InGaSe₂ (space group No. 156), (0001) in-plane biaxial strain of -0.75% / PBEsol+D3(BJ) / hole mass (harmonic mean over directions) 0.215 m_e
TaNb₃Co₈ (space group No. 156), ferromagnetically ordered / DFT (LDA) (remark: doubtful: it includes the strain energy of another functional's geometry) / formation energy -0.25 eV per atom
In₂ClI (space group No. 38) / HSE06@PBE / calculated smallest direct gap 1.678 eV
Mg2Cd2HgTe5 (space group R3m) / PET-MAD-S 1.6 (machine-learned potential) / bulk modulus 37 GPa
WMoTe₄, 2D sheet / DFT-PBEsol / ionization potential 4.85 eV
wurtzite aluminum arsenide / PBE+D4 / volume 22.8 Å³ per atom [lab value: AlAs (F-43m): volume = 22.67 Å³/atom (diffraction)]
Li₂Ca (space group No. 227) / MACE-MPA-0 (machine-learned potential) / longitudinal speed of sound in a polycrystal 4.492 km/s / transverse speed of sound in a polycrystal 2.530 km/s / elastic Debye temperature 275.1 K
In₃GaPSb₃ (space group No. 25) / PET-MAD-S 1.6 (machine-learned potential) / shear modulus (Hill average) 24.04 GPa / Young's modulus (Hill average) 61.86 GPa / Poisson's ratio (Hill average) 0.287 / Vickers hardness (empirical estimate) 3.630 GPa / longitudinal speed of sound in a polycrystal 3.843 km/s / transverse speed of sound in a polycrystal 2.102 km/s
Hg₂PI (space group No. 156) / DFT (LDA) / density of states within about 0.2 eV of the Fermi level 0.080 states/eV per atom / elastic constant C11 75.20 GPa / elastic constant C12 49.37 GPa / elastic constant C13 19.21 GPa / elastic constant C33 66.59 GPa / elastic constant C44 -1.15 GPa
thallium gallium diselenide (space group No. 140) / DFT-PBE / volume 27.6 Å³ per atom [lab value: volume = 26.01 Å³/atom (diffraction)]
CdZnW₂O₈ (space group No. 3), +1.2% uniaxial deformation along [100] / PET-MAD-S 1.6 (machine-learned potential) / volume 11.8 Å³ per atom
VSnS₄ (space group No. 156), (0001) in-plane biaxial strain of -0.5% / PBE+D3(BJ) / strain normal to the (0001) plane 0.309 %
rutile titanium dioxide, -1% uniaxial deformation along [100] / revPBE / volume 10.8 Å³ per atom [lab value: unstrained TiO2 (P42/mnm): volume = 10.41 Å³/atom (diffraction)]
Ta3NbS10 (space group Pmm2) / DFT-r2SCAN / density of states within about 0.4 eV of the Fermi level 0.281 states/eV per atom
BiSbTe₃, 2D sheet, under an in-plane biaxial strain of +6% / HSE06@PBE (remark: doubtful) / ionization potential 5.62 eV
SnSiGe₂ (space group No. 115), (001) in-plane biaxial strain of +2% / PET-MAD-S 1.6 (machine-learned potential) / volume 25.4 Å³ per atom
Y₃GaO₆ (space group No. 36), uniaxial strain ∥ [001]: +1%, transverse dimensions constant / DFT-PBE / calculated smallest direct gap 4.015 eV [lab value: unstrained Y3GaO6 (Cmc21): band gap = 5.49 eV (powder, UV-visible absorption)]
NbVMoO₈ (space group No. 8), +1% uniaxial deformation along [001] / DFT-PBEsol / volume 13.4 Å³ per atom
SrAl₂TiO₆ (space group No. 121) / DFT-PBEsol / calculated smallest direct gap 1.676 eV
CoCu (space group No. 59) / revPBE / net magnetic moment 0.77 μB per atom
Cd7SeTe6 (space group R-3m) / PET-OMAD-S (machine-learned potential) / shear modulus (Hill average) 21.82 GPa / Young's modulus (Hill average) 57.68 GPa / elastic constant C11 81.66 GPa / elastic constant C12 37.63 GPa / elastic constant C13 43.74 GPa / elastic constant C33 72.66 GPa
CaMg₄Y (space group No. 187), (0001) in-plane biaxial strain of +0.8% / DFT-PBEsol / strain normal to the (0001) plane -0.463 %
PbSrHfNbO₆ (space group No. 216), under biaxial strain of -1.5% in the (001) plane, other dimensions fixed / DFT-PBEsol / mean distance to the nearest neighbour 2.158 Å / shortest distance from Hf to its first shell of neighbours 2.028 Å / longest distance from Hf to its first shell of neighbours 2.059 Å
SnGeSe₂, 2D sheet, under an in-plane biaxial strain of +3.6% / rev-vdW-DF2 / electron affinity 4.08 eV